Q: What does GGA-PBEsol give for Pt2NiSn in P4/mmm?
A: The density of states within about 0.2 eV of the Fermi level is 0.398 states/eV per atom, the mean Fermi velocity is 2.352 10⁵ m/s, the shear modulus (Hill average) is 81.38 GPa, the Young's modulus (Hill average) is 217.0 GPa, the elastic constant C11 is 304.7 GPa and the elastic constant C12 is 178.4 GPa.

Task: estimate the GGA-PBEsol result for hafnium niobium molybdenum germanide (HfNb₃Mo₂Ge₄) in Amm2.
Answer: density of states within about 0.2 eV of the Fermi level 0.590 states/eV per atom

Q: What does HSE06+D3 give for C₁₀H₁₂O₈ in P-1 (pressurized to 4 GPa)?
A: The volume is 8.1 Å³ per atom.
Experimentally, C10H12O8 (P-1) at ambient pressure has a volume of 9.75 Å³/atom (110 K, diffraction).

Q: What does r²SCAN give for Pt2Au3 in R-3m (at 2 GPa)?
A: The change in volume is -0.979 %.

Q: What does DFT-LDA give for copper selenide (Cu₆Se) in R-3m?
A: The computed band gap is 0.00 eV.

Q: What does HSE give for Ca₂LaPt₂PdGa₃ in Amm2 (pressurized to 6 GPa)?
A: The computed band gap is 0.00 eV.

Q: What does GGA-PBEsol give for yttrium aluminum oxide (Y₃AlO₆) in R3?
A: The lowest optical phonon at the zone centre (negative if imaginary) is 160.1 cm⁻¹, the mean electronic relative permittivity is 4.206, the long-wavelength refractive index (mean over directions) is 2.051 and the birefringence (extraordinary less ordinary index) is -0.056.

Task: estimate the DFT-LDA result for FeIr4Zn2Sn in P4/mmm.
Answer: elastic constant C13 217.2 GPa, elastic constant C33 340.8 GPa, elastic constant C44 130.0 GPa, largest spin moment on one atom 3.121 μB, magnetocrystalline anisotropy (positive for an easy axis) -0.739 meV/atom and magnetocrystalline anisotropy per volume (positive for an easy axis) -8.561 MJ/m³

Task: estimate the evGW@r²SCAN result for potassium magnesium fluoride (K₃Mg₂F₇) in I4/mmm.
Answer: computed smallest direct gap 12.46 eV and median energy of the optical transitions 24.18 eV

Q: What does r²SCAN give for CaPdPb₄ intermetallic in Cmcm (at the lattice parameters of CaPdIn₄)?
A: The density of states within about 0.4 eV of the Fermi level is 0.395 states/eV per atom.

Task: estimate the GGA-PBEsol result for Ga₂TaSbO₈ in Cmmm.
Answer: electron effective mass 0.56 electron masses

Task: estimate the PET-OMat-S (machine-learned potential) result for lithium tin hydride (LiSnH) in P2₁/m.
Answer: volume 17.0 Å³ per atom